First-principles data

compound; symmetry; case; method; result; experiment
RhW; Amm2; in the CrRh lattice; DFT-r2SCAN; DOS within ~0.4 eV of EF 0.716 states/eV per atom; -
Hf2SSe5Sn; P3m1; -; r2SCAN+rVV10; theoretical energy gap 0.70 eV; -
anti-ThCr2Si2-type BiGd2O2; -; shear strain of +1.5% between the [100] and [001] directions; PET-OMat-S (machine-learned potential); "energy relative to the unstrained structure 0.359 meV per atom; shear stress 0.361 GPa"; -
MgCrRh4Ga2; P4/mmm; -; MS-PBEl; "DOS within ~0.4 eV of EF 0.368 states/eV per atom; maximum local spin moment 2.547 Bohr magnetons"; -
CdS; P3m1; -; DFT-r2SCAN; reciprocal of the direction-averaged inverse hole effective mass 0.381 m0; CdS (P63mc): hole mass 0.8 m_e (density-of-states)
Al2CoMnPt2Ti2; C222; ordered, space group C222; DFT-HSE06; "DOS within ~0.4 eV of EF 0.074 states/eV per atom; spin polarisation in the vicinity of the Fermi level 72.04 %; maximum local spin moment 1.831 Bohr magnetons"; -
Mn2AlB2 MAB phase; Cmmm; -1% uniaxial strain along [001]; DFT-r2SCAN; mean atomic volume 8.8 Å³/atom; unstrained Mn2AlB2 (Cmmm): volume 9.35 Å³/atom (diffraction)
FeNi3; I4/mmm; -; DFT-PBEsol; mean atomic volume 10.6 Å³/atom; FeNi3 (Pm-3m): volume 11.14 Å³/atom (diffraction)